r2SCAN+D3(BJ) run on NbO2I (Pnma) finished: onset energy of strong light absorption (abs. coeff. 10/μm) = 2.522 eV, R at 589 nm = 22.50 %, refractive index at a wavelength of 589 nm = 2.774, optical constant k at λ = 589 nm = 0.273, refractive index at a wavelength of 193 nm = 1.891, optical constant k at λ = 193 nm = 1.466
r2SCAN+rVV10 run on monoclinic AgO2Sc (C2/m) finished: onset energy of strong light absorption (abs. coeff. 10/μm) = 3.255 eV, R at 589 nm = 18.23 %, refractive index at a wavelength of 589 nm = 2.490, optical constant k at λ = 589 nm = 0.000, refractive index at a wavelength of 193 nm = 1.618, optical constant k at λ = 193 nm = 1.058
r²SCAN run on rhombohedral ordered MgGa0.5Al1.5O4 (R3m) finished: onset energy of strong light absorption (abs. coeff. 10/μm) = 5.750 eV, R at 589 nm = 7.434 %, refractive index at a wavelength of 589 nm = 1.750, optical constant k at λ = 589 nm = 0.000, refractive index at a wavelength of 193 nm = 1.926, optical constant k at λ = 193 nm = 0.217
HSE run on Ca3PbMo2O10 (Pmm2) finished: onset energy of strong light absorption (abs. coeff. 10/μm) = 4.124 eV, R at 589 nm = 11.48 %, refractive index at a wavelength of 589 nm = 2.025, optical constant k at λ = 589 nm = 0.000, refractive index at a wavelength of 193 nm = 2.714, optical constant k at λ = 193 nm = 1.121
HSE run on triclinic Al2As2GaIn3Sb4 (P1) finished: onset energy of strong light absorption (abs. coeff. 10/μm) = 2.000 eV, R at 589 nm = 39.22 %, refractive index at a wavelength of 589 nm = 4.246, optical constant k at λ = 589 nm = 0.650, refractive index at a wavelength of 193 nm = 1.058, optical constant k at λ = 193 nm = 2.505
HSE run on orthorhombic BrCa4SbTe2 (Cccm) finished: onset energy of strong light absorption (abs. coeff. 10/μm) = 2.702 eV, R at 589 nm = 22.51 %, refractive index at a wavelength of 589 nm = 2.801, optical constant k at λ = 589 nm = 0.103, refractive index at a wavelength of 193 nm = 1.859, optical constant k at λ = 193 nm = 1.719
rSCAN run on beta-MgMoO4 (C2/m) finished: onset energy of strong light absorption (abs. coeff. 10/μm) = 4.358 eV, R at 589 nm = 12.60 %, refractive index at a wavelength of 589 nm = 2.100, optical constant k at λ = 589 nm = 0.000, refractive index at a wavelength of 193 nm = 2.062, optical constant k at λ = 193 nm = 0.724 [experimental value: refractive index = 1.83 (powder, at 589 nm, middle principal value, grain immersion in white light)]
r²SCAN run on YGa2AlN4 (Pmm2) finished: onset energy of strong light absorption (abs. coeff. 10/μm) = 3.481 eV, R at 589 nm = 19.21 %, refractive index at a wavelength of 589 nm = 2.560, optical constant k at λ = 589 nm = 0.000, refractive index at a wavelength of 193 nm = 2.471, optical constant k at λ = 193 nm = 1.673
mBJ run on cubic HMg2N (Fd-3m) finished: onset energy of strong light absorption (abs. coeff. 10/μm) = 4.143 eV, R at 589 nm = 12.58 %, refractive index at a wavelength of 589 nm = 2.099, optical constant k at λ = 589 nm = 0.004, refractive index at a wavelength of 193 nm = 2.111, optical constant k at λ = 193 nm = 1.136
HSE run on orthorhombic CaMoO5Pb (Imm2) finished: onset energy of strong light absorption (abs. coeff. 10/μm) = 3.732 eV, R at 589 nm = 13.18 %, refractive index at a wavelength of 589 nm = 2.140, optical constant k at λ = 589 nm = 0.000, refractive index at a wavelength of 193 nm = 2.230, optical constant k at λ = 193 nm = 1.216
r²SCAN run on orthorhombic GaMgS4Y (Imma), point defect V_S^{0} (next to 1 Ga, 1 Mg and 2 Y), supercell of 28 atoms finished: onset energy of strong light absorption (abs. coeff. 10/μm) = 2.831 eV, R at 589 nm = 19.74 %, refractive index at a wavelength of 589 nm = 2.582, optical constant k at λ = 589 nm = 0.192, refractive index at a wavelength of 193 nm = 2.387, optical constant k at λ = 193 nm = 1.401
HSE run on tetragonal GeO4V (I41md) finished: onset energy of strong light absorption (abs. coeff. 10/μm) = 4.424 eV, R at 589 nm = 15.78 %, refractive index at a wavelength of 589 nm = 2.318, optical constant k at λ = 589 nm = 0.000, refractive index at a wavelength of 193 nm = 1.933, optical constant k at λ = 193 nm = 1.128
TASK run on Ga5AlN5As (P3) finished: onset energy of strong light absorption (abs. coeff. 10/μm) = 4.239 eV, R at 589 nm = 17.83 %, refractive index at a wavelength of 589 nm = 2.462, optical constant k at λ = 589 nm = 0.000, refractive index at a wavelength of 193 nm = 2.673, optical constant k at λ = 193 nm = 1.177
GGA-PBEsol run on orthorhombic ordered CaPb2TeSe1.5S0.5 (Pmmm) finished: onset energy of strong light absorption (abs. coeff. 10/μm) = 1.535 eV, R at 589 nm = 47.31 %, refractive index at a wavelength of 589 nm = 4.773, optical constant k at λ = 589 nm = 1.706, refractive index at a wavelength of 193 nm = 0.864, optical constant k at λ = 193 nm = 1.842
TASK run on orthorhombic O3SrZr (Pmc21) finished: onset energy of strong light absorption (abs. coeff. 10/μm) = 5.429 eV, R at 589 nm = 10.39 %, refractive index at a wavelength of 589 nm = 1.952, optical constant k at λ = 589 nm = 0.000, refractive index at a wavelength of 193 nm = 2.482, optical constant k at λ = 193 nm = 0.523
HSE run on monoclinic ordered CdS0.75Te0.25 (Cm) finished: onset energy of strong light absorption (abs. coeff. 10/μm) = 3.388 eV, R at 589 nm = 18.20 %, refractive index at a wavelength of 589 nm = 2.485, optical constant k at λ = 589 nm = 0.084, refractive index at a wavelength of 193 nm = 2.465, optical constant k at λ = 193 nm = 1.708
GGA-PBEsol run on Mg3V2O8 (R-3m) finished: onset energy of strong light absorption (abs. coeff. 10/μm) = 3.480 eV, R at 589 nm = 16.44 %, refractive index at a wavelength of 589 nm = 2.364, optical constant k at λ = 589 nm = 0.000, refractive index at a wavelength of 193 nm = 1.972, optical constant k at λ = 193 nm = 1.129
AK13 run on rhombohedral Mn3O6W (R-3) (remark: not the ground state) finished: onset energy of strong light absorption (abs. coeff. 10/μm) = 1.638 eV, R at 589 nm = 23.34 %, refractive index at a wavelength of 589 nm = 2.401, optical constant k at λ = 589 nm = 0.981, refractive index at a wavelength of 193 nm = 2.105, optical constant k at λ = 193 nm = 0.826
r²SCAN run on monoclinic Pb5S3Se3Sn (Cm) finished: onset energy of strong light absorption (abs. coeff. 10/μm) = 1.619 eV, R at 589 nm = 46.67 %, refractive index at a wavelength of 589 nm = 4.997, optical constant k at λ = 589 nm = 1.232, refractive index at a wavelength of 193 nm = 0.878, optical constant k at λ = 193 nm = 1.572
r²SCAN run on CaMg2Al2N4 (Cm) finished: onset energy of strong light absorption (abs. coeff. 10/μm) = 4.025 eV, R at 589 nm = 15.07 %, refractive index at a wavelength of 589 nm = 2.269, optical constant k at λ = 589 nm = 0.000, refractive index at a wavelength of 193 nm = 2.145, optical constant k at λ = 193 nm = 1.178
HLE16 run on Ge4SeTe3 (Pm) (remark: doubtful) finished: onset energy of strong light absorption (abs. coeff. 10/μm) = 0.852 eV
SCAN+rVV10 run on Ca2Ag3AuSi2S8 (P2) finished: onset energy of strong light absorption (abs. coeff. 10/μm) = 2.898 eV, R at 589 nm = 22.16 %, refractive index at a wavelength of 589 nm = 2.777, optical constant k at λ = 589 nm = 0.062, refractive index at a wavelength of 193 nm = 2.158, optical constant k at λ = 193 nm = 1.682
HSE12 run on tetragonal OS2Sb2 (P4/nmm) finished: onset energy of strong light absorption (abs. coeff. 10/μm) = 1.113 eV, R at 589 nm = 54.23 %, refractive index at a wavelength of 589 nm = 4.453, optical constant k at λ = 589 nm = 3.029, refractive index at a wavelength of 193 nm = 1.613, optical constant k at λ = 193 nm = 2.599 [experimental value: OS2Sb2 (kermesite, P-1): refractive index = 2.75 (at 589 nm, anisotropic crystal)]
MS0 run on Y2Ag2ZrTiS8 (C2/m) finished: onset energy of strong light absorption (abs. coeff. 10/μm) = 1.902 eV, R at 589 nm = 31.57 %, refractive index at a wavelength of 589 nm = 3.392, optical constant k at λ = 589 nm = 0.733, refractive index at a wavelength of 193 nm = 2.187, optical constant k at λ = 193 nm = 1.286